crystal; space group; case; measured; theory; remark; result
2H-SiC; P6₃mc; aluminum-for-silicon substitution, -0.75% (0001) epitaxial strain, dopant fraction 1/18; undoped SiC (2H, P63mc): band gap 3.2 eV; GFN1-xTB (tight binding); -; "calculated largest energy gap near the Fermi level 2.207 eV; calculated energy of the lowest unoccupied state relative to the highest occupied state 0.000 eV"
tetragonal KNbO₂S; P4mm; cesium-for-potassium substitution, substitution level 1/6; -; PBE0@PBE; -; "calculated largest energy gap near the Fermi level 3.743 eV; calculated energy of the lowest unoccupied state relative to the highest occupied state 3.743 eV"
orthorhombic GeSi₃O₈; Cmmm; -; -; revTPSS; -; "calculated largest energy gap near the Fermi level 4.244 eV; calculated energy of the lowest unoccupied state relative to the highest occupied state 4.244 eV"
tetragonal TeSe₂; P4₃2₁2; neutral tellurium antisite on the selenium site, 24-atom simulation cell; -; HSE06@PBE; -; "calculated largest energy gap near the Fermi level 0.869 eV; calculated energy of the lowest unoccupied state relative to the highest occupied state 0.869 eV"
monoclinic Ga₂Al₃P₂As₃; Cm; -; -; PBEsol; -; "calculated largest energy gap near the Fermi level 1.341 eV; calculated energy of the lowest unoccupied state relative to the highest occupied state 1.341 eV"
orthorhombic Ta₂O₅; Cmmm; neutral vacant oxygen site (site 2 of 3), -1% biaxial strain in the (001) plane, 28-atom supercell; undoped Ta2O5 (phase not stated): band gap 4.0 eV; PBEsol; -; "calculated largest energy gap near the Fermi level 1.449 eV; calculated energy of the lowest unoccupied state relative to the highest occupied state 0.676 eV"
α-Si₃N₄; -; neutral vacant nitrogen site (site 1 of 4), 28-atom simulation cell; undoped Si3N4 (P31c): optical gap 5.6 eV (powder, diffuse reflectance edge); PBE; -; "calculated largest energy gap near the Fermi level 1.460 eV; calculated energy of the lowest unoccupied state relative to the highest occupied state 0.419 eV"
trigonal Ga₃Al₃P₂As₄; P3m1; -; -; HSE06@PBE; -; "calculated largest energy gap near the Fermi level 1.766 eV; calculated energy of the lowest unoccupied state relative to the highest occupied state 1.766 eV"
Lu2TaNbO8; P2; -; -; HSE06; -; "calculated largest energy gap near the Fermi level 5.163 eV; calculated energy of the lowest unoccupied state relative to the highest occupied state 5.163 eV"
rhombohedral Li₂O; R3̄m; nitrogen-for-oxygen substitution, 25% N-doped, under +2% (111) epitaxial strain; undoped Li2O (Fm-3m): band gap 8.0 eV; PBEsol+D3(BJ); -; "calculated largest energy gap near the Fermi level 3.502 eV; calculated energy of the lowest unoccupied state relative to the highest occupied state 0.000 eV"
ZnSe; -; neutral vacant zinc site, 32-atom simulation cell; ZnSe (F-43m): band gap 2.7 eV (p-type); PBE; doubtful: the moment doesn't fit the electron count, so bands are partly filled on this k-mesh; "calculated largest energy gap near the Fermi level 1.213 eV; calculated energy of the lowest unoccupied state relative to the highest occupied state 0.000 eV"
cubic SrTiO₃; Pm3̄m; tantalum-for-titanium substitution, substitution level 1/8; undoped SrTiO3 (Pm-3m): band gap 3.24 eV (powder, diffuse reflectance); LDA+U; -; "calculated largest energy gap near the Fermi level 2.200 eV; calculated energy of the lowest unoccupied state relative to the highest occupied state 0.000 eV"
LiF; -; neutral vacant fluorine site, 54-atom simulation cell; undoped LiF (Fm-3m): band gap 13.6 eV (direct); PBE0@PBE; -; "calculated largest energy gap near the Fermi level 7.087 eV; calculated energy of the lowest unoccupied state relative to the highest occupied state 3.146 eV; total magnetization of the cell 1 μ_B; largest on-site spin moment 0.026 μ_B"
Ga4SeS3; P3m1; As substituting for S (site 2 of 3), 1 in 12; -; r2SCANh; -; "calculated largest energy gap near the Fermi level 1.302 eV; calculated energy of the lowest unoccupied state relative to the highest occupied state 0.000 eV"
AlF3; Pm-3m; neutral F vacancy, 32-atom cell; undoped AlF3 (R-3c): band gap 11.0 eV (approximate value); PBEsol; -; "calculated largest energy gap near the Fermi level 4.878 eV; calculated energy of the lowest unoccupied state relative to the highest occupied state 1.215 eV"
orthorhombic HfSnO₄; Pmma; -; -; PBE0; -; "calculated largest energy gap near the Fermi level 5.415 eV; calculated energy of the lowest unoccupied state relative to the highest occupied state 5.415 eV"
trigonal CsTlSnF₆; P3m1; -; -; PBE; -; "calculated largest energy gap near the Fermi level 4.955 eV; calculated energy of the lowest unoccupied state relative to the highest occupied state 4.955 eV"
fluorite-type SrCl₂; -; selenium-for-chlorine substitution, 12.5% Se substitution; undoped SrCl2 (Fm-3m): band gap 7.5 eV (Cl K and L2); PBE; -; "calculated largest energy gap near the Fermi level 3.705 eV; calculated energy of the lowest unoccupied state relative to the highest occupied state 0.000 eV"
trigonal HfZr₂S₅Se; P3m1; -; -; HSE06; -; "calculated largest energy gap near the Fermi level 1.065 eV; calculated energy of the lowest unoccupied state relative to the highest occupied state 1.065 eV"
GeSiO4; C2; -; -; PBE+D3; -; "calculated largest energy gap near the Fermi level 4.123 eV; calculated energy of the lowest unoccupied state relative to the highest occupied state 4.123 eV"
rhombohedral ZnCdGeSiO₆; R3; gallium-for-cadmium substitution, substitution level 1/4; -; LDA; -; "calculated largest energy gap near the Fermi level 2.154 eV; calculated energy of the lowest unoccupied state relative to the highest occupied state 0.000 eV"
rutile GeO₂; -; iron-for-germanium substitution, 12.5% Fe substitution; undoped GeO2 (rutile, P42/mnm): band gap 4.68 eV; HSE06; -; "calculated largest energy gap near the Fermi level 2.096 eV; calculated energy of the lowest unoccupied state relative to the highest occupied state 2.096 eV; total magnetization of the cell 2 μ_B; largest on-site spin moment 1.751 μ_B"
SnSi5; C2/m; Ge substituting for Sn, 1 in 6; -; SCAN; -; "calculated largest energy gap near the Fermi level 0.412 eV; calculated energy of the lowest unoccupied state relative to the highest occupied state 0.412 eV"
orthorhombic Cd₇HgSe₆Te₂; Amm2; neutral tellurium antisite on the cadmium site (site 4 of 4), 32-atom simulation cell; -; HSEsol; -; "calculated largest energy gap near the Fermi level 0.856 eV; calculated energy of the lowest unoccupied state relative to the highest occupied state 0.856 eV"